Relaxed structures from a DFT study of cubic BN (F-43m) with C on 1.56% of the B sites (1.3×10²¹ cm⁻³); periodic array of neutral dopants, at the undoped r2SCAN lattice

They can include metastable forms, forms that only their symmetry keeps from distorting, and reference structures, such as a clean host or a free molecule. Many lattices were held, and may come from another functional.

A doped cell (63 B, 1 C and 64 N atoms, net moment 1 μB), relaxed in r2SCAN on the undoped crystal's lattice:
128
Lattice="0 7.2194 7.2194 7.2194 0 7.2194 7.2194 7.2194 0" pbc="T T T"
B 3.61 3.61 0.004
B 5.412 5.412 0.043
N 0.912 0.912 0.846
N 2.708 2.708 0.9
N 4.488 4.488 0.91
N 6.215 6.215 1.004
B 3.607 1.802 1.805
B 1.802 3.607 1.805
B 5.406 3.602 1.814
B 3.602 5.406 1.814
B 7.176 5.412 1.808
B 5.412 7.176 1.808
N 2.698 0.9 2.699
N 0.9 2.698 2.699
N 4.505 2.697 2.714
N 2.697 4.505 2.714
N 6.309 4.488 2.732
N 4.488 6.309 2.732
N 8.114 6.318 2.701
N 6.318 8.114 2.701
B 5.415 1.802 3.612
B 3.604 3.604 3.616
B 7.216 3.61 3.609
B 1.802 5.415 3.612
B 5.406 5.406 3.617
B 9.021 5.419 3.604
B 3.61 7.216 3.609
B 7.218 7.218 3.604
B 5.419 9.021 3.604
B 9.019 9.019 3.61
N 4.52 0.9 4.522
N 2.703 2.703 4.516
N 6.319 2.708 4.511
N 0.9 4.52 4.522
N 4.505 4.505 4.522
N 8.124 4.517 4.508
N 2.708 6.319 4.511
N 6.315 6.315 4.512
N 9.928 6.318 4.511
N 4.517 8.124 4.508
N 8.12 8.12 4.512
N 6.318 9.928 4.511
B 5.415 3.607 5.417
B 3.607 5.415 5.417
B 7.22 5.417 5.411
B 10.835 5.419 5.418
B 5.417 7.22 5.411
B 9.024 7.22 5.414
B 7.22 9.024 5.414
B 10.829 9.019 5.419
B 5.419 10.835 5.418
B 9.019 10.829 5.419
N 6.373 0.912 6.307
N 4.52 2.698 6.32
N 8.132 2.723 6.306
N 2.698 4.52 6.32
N 6.318 4.512 6.316
N 9.931 4.517 6.315
N 4.512 6.318 6.316
N 8.122 6.318 6.316
N 11.738 6.318 6.325
N 0.912 6.373 6.307
N 2.723 8.132 6.306
N 6.318 8.122 6.316
N 9.927 8.12 6.318
N 4.517 9.931 6.315
N 8.12 9.927 6.318
N 6.318 11.738 6.325
B 7.224 3.616 7.215
B 5.416 5.416 7.218
B 9.027 5.417 7.219
B 3.616 7.224 7.215
B 7.221 7.221 7.218
B 10.835 7.218 7.221
B 5.417 9.027 7.219
B 9.024 9.024 7.219
B 12.639 9.016 7.236
B 7.218 10.835 7.221
B 10.828 10.828 7.223
B 9.016 12.639 7.236
N 6.319 2.706 8.12
N 4.513 4.513 8.12
N 8.122 4.512 8.121
N 2.706 6.319 8.12
N 6.318 6.318 8.121
N 9.927 6.315 8.124
N 4.512 8.122 8.121
N 8.122 8.122 8.121
N 11.738 8.114 8.121
N 6.315 9.927 8.124
N 9.928 9.928 8.12
N 8.114 11.738 8.121
B 5.415 3.611 9.024
B 3.611 5.415 9.024
B 7.221 5.416 9.023
B 5.416 7.221 9.023
B 9.027 7.22 9.022
B 7.22 9.027 9.022
B 10.835 9.021 9.02
B 14.422 9.016 9.019
B 9.021 10.835 9.02
B 9.016 14.422 9.019
N 6.318 4.513 9.926
N 4.513 6.318 9.926
N 8.122 6.318 9.926
N 6.318 8.122 9.926
N 9.931 8.124 9.922
N 8.124 9.931 9.922
N 11.735 9.928 9.923
N 9.928 11.735 9.923
B 5.415 5.415 10.828
B 7.224 7.224 10.823
B 9.033 9.033 10.816
B 10.833 10.833 10.825
B 14.435 10.828 10.83
B 10.828 14.435 10.83
N 6.319 6.319 11.733
N 8.132 8.132 11.716
N 9.933 9.933 11.725
N 11.735 11.735 11.73
B 9.05 7.238 12.608
B 10.842 9.033 12.626
B 7.238 9.05 12.608
B 9.033 10.842 12.626
B 14.422 12.639 12.642
B 12.639 14.422 12.642
C 7.395 7.395 14.263
B 9.05 9.05 14.42

A doped cell (63 B, 1 C and 64 N atoms), relaxed in r2SCAN on the undoped crystal's lattice:
128
Lattice="0 7.2194 7.2194 7.2194 0 7.2194 7.2194 7.2194 0" pbc="T T T"
C 0 0 0
N 0.872 0.872 0.872
N 2.701 2.701 0.901
N 4.519 4.519 0.901
N 6.347 6.347 0.872
N 2.701 0.901 2.701
N 0.901 2.701 2.701
N 4.512 2.707 2.707
N 2.707 4.512 2.707
N 6.319 4.519 2.701
N 4.519 6.319 2.701
N 8.123 6.315 2.707
N 6.315 8.123 2.707
B 3.61 3.61 3.61
B 5.417 5.417 3.61
B 7.219 7.219 3.615
B 9.022 9.022 3.61
N 4.519 0.901 4.519
N 2.707 2.707 4.512
N 6.319 2.701 4.519
N 0.901 4.519 4.519
N 4.512 4.512 4.512
N 8.122 4.512 4.512
N 2.701 6.319 4.519
N 6.318 6.318 4.512
N 9.927 6.316 4.512
N 4.512 8.122 4.512
N 8.121 8.121 4.512
N 6.316 9.927 4.512
B 5.417 3.61 5.417
B 3.61 5.417 5.417
B 7.22 5.416 5.416
B 5.416 7.22 5.416
B 9.023 7.219 5.416
B 7.219 9.023 5.416
B 10.828 9.022 5.417
B 9.022 10.828 5.417
N 6.347 0.872 6.347
N 4.519 2.701 6.319
N 8.123 2.707 6.315
N 2.701 4.519 6.319
N 6.318 4.512 6.318
N 9.927 4.512 6.316
N 0.872 6.347 6.347
N 4.512 6.318 6.318
N 8.122 6.317 6.317
N 11.732 6.315 6.315
N 2.707 8.123 6.315
N 6.317 8.122 6.317
N 9.927 8.121 6.318
N 4.512 9.927 6.316
N 8.121 9.927 6.318
N 6.315 11.732 6.315
B 7.219 3.615 7.219
B 5.416 5.416 7.22
B 9.023 5.416 7.219
B 3.615 7.219 7.219
B 7.219 7.219 7.219
B 10.824 7.219 7.219
B 5.416 9.023 7.219
B 9.023 9.023 7.22
B 12.627 9.031 7.24
B 7.219 10.824 7.219
B 10.829 10.829 7.224
B 9.031 12.627 7.24
N 6.315 2.707 8.123
N 4.512 4.512 8.122
N 8.121 4.512 8.121
N 2.707 6.315 8.123
N 6.317 6.317 8.122
N 9.927 6.318 8.121
N 4.512 8.121 8.121
N 8.122 8.122 8.122
N 11.732 8.123 8.123
N 6.318 9.927 8.121
N 9.927 9.927 8.122
N 8.123 11.732 8.123
B 9.022 3.61 9.022
B 7.219 5.416 9.023
B 10.828 5.417 9.022
B 5.416 7.219 9.023
B 9.023 7.22 9.023
B 12.627 7.24 9.031
B 3.61 9.022 9.022
B 7.22 9.023 9.023
B 10.825 9.028 9.028
B 14.418 9.031 9.031
B 5.417 10.828 9.022
B 9.028 10.825 9.028
B 12.63 10.833 9.028
B 7.24 12.627 9.031
B 10.833 12.63 9.028
B 9.031 14.418 9.031
N 6.316 4.512 9.927
N 4.512 6.316 9.927
N 8.121 6.318 9.927
N 6.318 8.121 9.927
N 9.927 8.122 9.927
N 8.122 9.927 9.927
N 11.731 9.927 9.927
N 9.927 11.731 9.927
B 9.022 5.417 10.828
B 7.219 7.219 10.824
B 10.829 7.224 10.829
B 5.417 9.022 10.828
B 9.028 9.028 10.825
B 12.63 9.028 10.833
B 7.224 10.829 10.829
B 10.829 10.829 10.829
B 14.434 10.829 10.829
B 9.028 12.63 10.833
B 12.63 12.63 10.825
B 10.829 14.434 10.829
N 6.315 6.315 11.732
N 8.123 8.123 11.732
N 9.927 9.927 11.731
N 11.731 11.731 11.731
B 9.031 7.24 12.627
B 7.24 9.031 12.627
B 10.833 9.028 12.63
B 9.028 10.833 12.63
B 12.63 10.825 12.63
B 10.825 12.63 12.63
B 14.418 12.627 12.627
B 12.627 14.418 12.627
B 9.031 9.031 14.418
B 10.829 10.829 14.434
B 12.627 12.627 14.418
